First-principles data

Q: What does PBEsol+DMFT give for Ni2PtFe in I-4m2?
A: The largest lasting moment of a d shell in the paramagnet is 2.618 μB and the largest instantaneous moment of a d shell is 2.830 μB.

Task: estimate the r²SCAN+D3(BJ) result for As on the S site (site 1 of 4) in Hf4S4Se3Te in P3m1 (1-in-12 replacement).
Answer: lattice constant a 3.712 Å, lattice constant c 24.23 Å, mean distance from the doped site to its 3 nearest neighbours 2.644 Å and change in volume per atom -1.153 %

Q: What does r²SCAN+D3(BJ)-ATM give for Cu3Al in Pmmn?
A: The density of states within about 0.4 eV of the Fermi level is 0.287 states/eV per atom.

Q: What does MACE-MPA-0 (machine-learned potential) give for a neutral Ga vacancy defect (next to 3 As, 2 Ga and 1 Sb) in Ga2AsSb in P21 (32-atom cell, chemical potentials of the pure elements)?
A: The formation energy is 0.41 eV.

Q: What does r2SCAN give for HfUCsTe5 in Pmma?
A: The formation energy is -1.08 eV/atom.

Q: What does vdW-DF3-opt1 give for FeMn2(001) surface in C2/c (9.8 Å thin film)?
A: The work function is 5.23 eV.

Task: estimate the r2SCAN result for the (010) surface of Mg2Zn2Se3Te in Cm (8.3 Å film).
Answer: electron affinity 3.29 eV

Task: estimate the TM result for the (010) surface of Ca2GaGeAs in P21/m (8.3 Å film) (remark: doubtful: it includes the strain energy of another functional's geometry).
Answer: surface energy 0.88 J/m2

Q: What does HSE06 give for a film, in (010) orientation, of CoIr (approximately 8 Å in thickness, {0001}-oriented in the parent hexagonal frame, nickel in place of the outermost cobalt)?
A: The calculated band gap is 0.00 eV.

When Ba5Cr5O14 (P-3m1) is measured, the ordered moment is 2.1 μB (5-layer polytype, for Cr, 5 K, neutron powder diffraction).
Task: estimate the HSE06 result for Ba5Cr5O14 in P-3m1 (remark: not the ground state).
Answer: calculated gap between filled and empty levels 1.785 eV and largest spin moment on one atom 2.541 μB

Task: estimate the PBEsol result for In5BN3P3 in P3m1.
Answer: bulk modulus 97 GPa

Q: What does optPBE-vdW give for Sb on the Mg site in MgB2GeO6 in R-3 (x_Sb = 14.3%)?
A: The calculated widest gap near the Fermi level is 3.333 eV and the calculated gap between filled and empty levels is 0.000 eV.

Q: What does r2SCAN give for a neutral vanadium vacancy defect in VKCl6 in F-43m (32-atom cell, chemical potentials of the pure elements)?
A: The formation energy is 7.01 eV.

Q: What does HSE06 give for Nb on the Ti site in Pt2Mo5Ti in P-4m2 (1-in-4 replacement)?
A: The density of states within about 0.4 eV of the Fermi level is 0.745 states/eV per atom.

Task: estimate the HSE06 result for the (001) surface of BaScCuTe3 in P21/m (9.2 Å film).
Answer: surface energy 0.29 J/m2

Q: What does HSE06 give for NbLaCa2O6 in C2/m?
A: The volume is 14.2 Å³/atom.

Task: estimate the r2SCAN result for Au3SrBa2O6 in C2/m.
Answer: formation energy -1.49 eV/atom

Q: What does HSE06 give for the (11-20) surface of CoCu2Al3 in P3m1 (8.2 Å film)?
A: The work function is 4.15 eV.

Task: estimate the PBEsol+D3(BJ) result for a neutral Mg vacancy defect (site 4 of 4) in CdMg4Te5 in Cm (30-atom cell, chemical potentials of the pure elements) (remark: doubtful: it includes the strain energy of another functional's geometry).
Answer: formation energy 4.24 eV

Task: estimate the r2SCAN result for In5Pt(110) surface in I4/mcm (7.0 Å thin film).
Answer: mean distance to the nearest neighbour 2.827 Å, distance between the film's outermost nuclei 5.493 Å and shortest distance between two atoms 2.780 Å

Q: What does PET-OMat-S (machine-learned potential) give for Sr3Au2Al7 in R-3m?
A: The formation energy is -0.41 eV/atom.

Task: estimate the TASK result for N on the O site (site 3 of 9) in Nb2TaK3O9 in Pm (1-in-18 replacement).
Answer: net spin moment of the cell 1.006 μB and largest spin moment on one atom 0.608 μB

Task: estimate the r2SCAN result for Sn3Pt2Sc3(10-10) surface in P-62m (12.8 Å thin film).
Answer: surface energy 1.41 J/m2

Task: estimate the LDA result for a sheet of SbP in R3m (1 layer) (remark: doubtful).
Answer: ionization energy 5.53 eV